| crystal | space group | system | theory | average volume per atom [Å³/atom] | lab value |
|---|---|---|---|---|---|
| Al32Ge15SiS16 | P-4 | - | r2SCANh | 21.8 | - |
| Bi3GaO6 | Cm | no spin | r2SCANh | 15.6 | - |
| sphalerite zinc selenide | - | - | r2SCAN+rVV10 | 22.4 | volume = 22.76 Å³/atom (diffraction) |
| calcite-type scandium borate | - | - | r2SCAN+U | 10.0 | volume = 9.93 Å³/atom (diffraction) |
| zinc-blende indium phosphide | - | - | DFT (r2SCAN) | 25.7 | volume = 25.41 Å³/atom (diffraction) |
| Cd15NiSi16N32 | P1 | - | DFT (r2SCAN) | 11.7 | - |
| half-Heusler MgNiSb | F-43m | - | DFT (r2SCAN) | 18.3 | - |
| Zn2Ni3SbO8 | P4332 | - | DFT (r2SCAN) | 10.7 | - |
| IrZn4 | I4/m | - | DFT (r2SCAN) | 13.8 | - |
| Mn6GaGe | P-6m2 | - | DFT (r2SCAN) | 13.8 | - |
| tetragonal barium molybdate | - | - | DFT (r2SCAN) | 16.8 | volume = 16.67 Å³/atom (298 K, diffraction) |
| O1-nickel dioxide | - | no spin | r2SCAN+U | 10.3 | - |
| Mg6NiO8 | Cmmm | - | DFT (r2SCAN) | 9.6 | - |
| Ta5Re | P4/mmm | - | r2SCAN+rVV10 | 17.2 | - |
| Hg8Cd3PtTe8S4 | Cm | - | r2SCAN+rVV10 | 30.5 | - |
| Lu2Rh3Ge | R-3m | - | DFT (r2SCAN) | 17.0 | - |